DFT results

| Crystal | Symmetry | Case | Theory | Remark | Result | measured |
|---|---|---|---|---|---|---|
| HfTaAl2 | Cmmm, orthorhombic | same cell size and shape as TiTaAl2 | BEEF-vdW | - | density of states within about 0.2 eV of the Fermi level 0.532 states/eV per atom; mean Fermi velocity 5.234 10⁵ m/s; Drude plasma energy (mean over directions) 5.808 eV; resistivity times mean free path, ρλ (mean over directions) 9.643 10⁻¹⁶ Ω m² | - |
| In2Ga3As4Sb | R3m, rhombohedral | biaxial ε∥ = +1%, (0001) plane | PET-OMAD-S (machine-learned potential) | - | lowest optical phonon at the zone centre (negative if imaginary) 30.15 cm⁻¹ | - |
| TeO2 | Fdd2, orthorhombic | biaxial ε∥ = +1%, (001) plane | PBE0 | - | calculated smallest direct gap 5.836 eV | unstrained TeO2 (alpha-TeO2 (paratellurite), P41212): smallest direct gap 3.79 eV (powder, diffuse reflectance spectroscopy) |
| Ca2Pd3Ga | R-3m | - | SevenNet-0 (machine-learned potential) | - | shear modulus (Hill average) 25.92 GPa; Young's modulus (Hill average) 70.95 GPa; elastic constant C11 125.7 GPa; elastic constant C12 67.18 GPa; elastic constant C13 70.04 GPa; elastic constant C33 146.4 GPa | - |
| V2Ni | Fmmm | -1% biaxial strain in the (010) plane | PBEsol | - | lowest optical phonon at the zone centre (negative if imaginary) 140.3 cm⁻¹ | - |
| RbK2Br3 | P-3m1 | - | HSE06 | - | density 2.877 g/cm³; mean distance to the nearest neighbour 3.368 Å; lattice constant a 4.787 Å; lattice constant c 11.73 Å; mean distance from the Br site to its 6 nearest neighbours 3.386 Å | - |
| HfZr3V4N4 | I4mm | - | MACE-MPA-0 (machine-learned potential) | - | volume 12.8 Å³/atom | - |
| LiBaBi | P4/nmm | - | LDA | - | calculated smallest direct gap 0.208 eV | - |
| K3Ag3BiP | R3m, rhombohedral | - | vdW-DF3-opt2 | doubtful | mean electron mass 0.26 m_e | - |
| Cs2Pb2O3 | I213, cubic | - | PBEsol | - | static permittivity 10.5 | - |
| PbO2 | Pnnm, orthorhombic | P = 4.5 GPa | PBEsol | - | lattice constant a 4.887 Å; lattice constant b 4.928 Å; lattice constant c 3.393 Å; density 9.723 g/cm³; mean distance to the nearest neighbour 2.146 Å; shortest distance from Pb to its first shell of neighbours 2.146 Å | PbO2 (P42/mnm) at ambient pressure: density 9.4 g/cm³ (298 K) |
| NaScW2O8 | I-4, tetragonal | - | SCAN | doubtful: it includes the strain energy of another functional's geometry | energy of formation -2.65 eV/atom | - |
| MgPt2Ga | I4/mmm, tetragonal | - | PBEsol | without LO-TO splitting | top optical phonon 308 cm-1 | - |
| Sr2IrCd | Cm, monoclinic | biaxial ε∥ = +2.25%, (001) plane | HSE06 | - | volume 36.6 Å³/atom | - |
| BaSrTe2 | R3m, rhombohedral | - | PBEsol | - | lowest optical phonon at the zone centre (negative if imaginary) 75.58 cm⁻¹ | - |
| Sc2ZnIn | Fm-3m, cubic | same cell size and shape as Sc2ZnAl | HSE06 | - | density of states within about 0.2 eV of the Fermi level 0.496 states/eV per atom; mean Fermi velocity 4.211 10⁵ m/s | - |
| Na2HfF6 | P-62m, hexagonal | - | r2SCAN+D3(BJ)-ATM | - | static permittivity 8.7 | - |
| Al2BP2As | P3m1, trigonal | biaxial ε∥ = -0.5%, (10-10) plane | PET-MAD-S 1.6+D3(BJ) (machine-learned potential) | - | volume 18.0 Å³/atom | - |
| Ag2Zn3 | P-3m1 | - | HSE06 | without LO-TO splitting | top optical phonon 190 cm-1 | - |
| NiGe2 | Fm-3m, cubic | - | PBEsol | - | energy of formation -0.23 eV/atom | - |
| MgGeZn2S2O2 | Pmm2, orthorhombic | - | HSE06 | - | density 3.599 g/cm³; mean distance to the nearest neighbour 2.115 Å; lattice constant a 3.470 Å; lattice constant b 7.827 Å; lattice constant c 5.501 Å; mean distance from O to its 4 nearest neighbours 2.082 Å | - |
| Mn2SnTe4 | Cmmm, orthorhombic | - | AM05 | not the ground state | density of states within about 0.2 eV of the Fermi level 0.384 states/eV per atom; largest spin moment on one atom 4.037 μB | - |
| CaCdAl8O14 | C2 | -0.75% uniaxial strain along [010] | r²SCAN | - | lattice constant a 12.76 Å; lattice constant b 8.804 Å; lattice constant c 5.438 Å; density 3.346 g/cm³; mean distance to the nearest neighbour 1.791 Å; shortest distance from O to its first shell of neighbours 1.723 Å | - |
| Al2CO | P-4m2, tetragonal | biaxial ε∥ = +1.5%, (001) plane | MACE-MPA-0 (machine-learned potential) | - | volume 11.4 Å³/atom | - |
| SiGe | Imm2, orthorhombic | - | r²SCAN | - | volume 21.3 Å³/atom | - |
| phi-AgIn2 | - | (110) plane strained biaxially by -4.5%, remaining dimensions unchanged | HSE06 | - | density of states within about 0.2 eV of the Fermi level 0.267 states/eV per atom; energy relative to the unstrained cell 40.06 meV/atom; mean in-plane stress, positive in tension -7.555 GPa | - |
| In4AlPSb4 | R3m | - | HSE06 | - | volume 31.9 Å³/atom | - |
| Ta3MoZn2C2 | P3m1, trigonal | - | MACE-MPA-0 (machine-learned potential) | - | shear modulus (Hill average) 92.53 GPa; Young's modulus (Hill average) 237.7 GPa; elastic constant C11 319.2 GPa; elastic constant C12 133.8 GPa; elastic constant C13 127.6 GPa; elastic constant C33 249.6 GPa | - |
| Hf4BN | Cmmm, orthorhombic | - | PBEsol | - | phonon-limited resistivity at 300 K 38.5 μΩ cm | - |
| NiCu | I41/amd, tetragonal | - | HSE06 | doubtful: it includes the strain energy of another functional's geometry | energy of formation 0.16 eV/atom | - |
| AgLaRu2Ge2 | P4mm, tetragonal | - | PBEsol | doubtful | resistivity from phonons at 300 K (in the basal plane) 53.04 μΩ cm; resistivity from phonons at 300 K (along c) 155.0 μΩ cm; electron-phonon coupling constant λ 0.288; electrons' mean free path at 300 K 5.807 nm | - |
| Mg2PbS3 | P-3m1 | - | LDA | - | calculated band gap 1.05 eV | - |